| crystal | symmetry | case | functional | remark | calculated direct band gap [eV] | experiment |
|---|---|---|---|---|---|---|
| ordered CsCl₀.₅Br₀.₅ | C2/m | +0.8% (001) biaxial strain | HSE06@PBE | - | 5.526 | - |
| SnGeSeTe | R3m | +3% biaxial strain in the (0001) plane | B3LYP | doubtful: the step to a band edge, which was taken from another method's bands, may not hold here | 0.826 | - |
| WSSe | P-6m2 | -2% biaxial strain in the (0001) plane | LDA+SOC | - | 0.992 | WSSe (alloy, P63/mmc): optical gap = 1.77 eV (1 layer, micro-photoluminescence peak) |
| Cd2SnGeO6 | R3 | - | mBJ | - | 2.608 | - |
| indium monosulfide | P6₃/mmc | - | B3LYP | - | 1.907 | InS (orthorhombic, Pnnm): smallest direct gap = 2.58 eV (single crystal, 10 K, optical absorption) |
| Tl₄SnS₄ | P4̄3m | - | PBE0@PBE | - | 2.559 | Tl4SnS4 (P21/c): band gap = 1.31 eV |
| PbCdTe₂ | P3m1 | - | revPBE | - | 1.357 | - |
| Mg2ZnO3 | P-3m1 | +3% biaxial strain in the (0001) plane | GW (G0W0 from PBEsol) | - | 4.958 | - |
| LiNbS₃ | R3c | biaxially strained by -4.5% in the (0001) plane, cell otherwise fixed | r2SCAN+D3(BJ)-ATM | - | 0.884 | - |
| ordered Cd₂Sn₀.₅Si₀.₅O₄ | I4̄ | uniaxial strain ε = +0.75% along [001] | DFT (PBE) | - | 0.858 | - |
| ordered Cs₀.₅Rb₀.₅BaCl₃ | P4/mmm | - | PBE0@PBE | - | 6.626 | - |
| ordered Ga₀.₅Al₀.₅As₀.₅Sb₀.₅ | R3m | +1% (0001) biaxial strain | HSE06@PBE | - | 0.768 | - |
| Ba₂PbSnF₈ | P4mm | - | HSE06@PBE | - | 4.281 | - |
| ordered ZrBr₁.₅Cl₂.₅ | P1 | +1% (001) biaxial strain | hybrid DFT (HSE06) | - | 4.245 | - |
| ordered BiI₀.₅Br₀.₅ | Cm | +1.5% [100]/[010] shear strain | HSE06@PBE | - | 0.829 | BiI0.5Br0.5 (alloy, C2/m): band gap = 0.1 eV (77 K, laser ARPES on cleaved) |
| GeSi3O8 | C2/m | - | GW (G0W0 from PBEsol) | - | 6.611 | - |
| In2GaAlO6 | R3 | -1% uniaxial strain along [0001] | HSE06@PBE | - | 3.863 | - |
| scandium niobate | Cmmm | in the YNbO₄ lattice | DFT (PBEsol) | - | 2.110 | unstrained ScNbO4 (monoclinic wolframite-type, P2/c): band gap = 4.8 eV (powder, UV-vis diffuse reflectance) |
| GaAlN2 | Cm | - | DFT (PBEsol) | - | 2.959 | - |
| Cd₂SnMgO₄ | Pmm2 | - | DFT (PBE) | - | 1.750 | - |
| monoclinic sodium carbonate | - | -1% (010) biaxial strain | revPBE | - | 4.680 | - |
| NbCl₂Br₂ | Cm | - | PBE0@PBE | - | 2.523 | - |
| tausonite (strontium titanate) | - | +1.5% (111) biaxial strain | PBE0 | - | 4.245 | unstrained SrTiO3 (perovskite, Pm-3m): smallest direct gap = 3.75 eV (ellipsometry) |
| wurtzite GaAs | P63mc | - | hybrid DFT (HSE06) | - | 1.018 | GaAs (F-43m): band gap = 1.42 eV (300 K, bulk) |
| Tl2LiInCl6 | P-3m1 | at 4 GPa | DFT (PBE) | - | 3.167 | - |
| Mg₂ZrO₄ | Imma | - | HSE06@PBE | - | 5.907 | - |
| ordered In₀.₂₅Ga₀.₇₅Se₀.₅S₀.₅ | P3m1 | - | GW (G0W0 from PBEsol) | - | 1.784 | - |
| ordered SnS₁.₂₅Se₀.₇₅ | R3m | uniaxial strain ε = -2.25% along [11̄00] | DFT (PBEsol) | - | 0.366 | unstrained SnS1.25Se0.75 (alloy, P-3m1): optical gap = 1.71 eV (300 K, piezoreflectance) |
| alpha-silicon nitride | P31c | uniaxial strain ε = -0.8% along [0001] | PBE0@PBE | - | 6.791 | unstrained Si3N4 (P31c): optical gap = 5.6 eV (powder, diffuse reflectance edge) |
| ordered In₀.₅Ga₀.₅Te | R3m | - | HSE06@PBE | - | 0.585 | - |
| ordered Ge₀.₃₇₅Si₀.₆₂₅ | Cmm2 | uniaxial strain ε = -0.8% along [010] | GW (G0W0 from PBEsol) | - | 0.702 | - |
| Ca₃Zn₂CdS₃Se₃ | P31m | - | DFT (PBE) | - | 1.550 | - |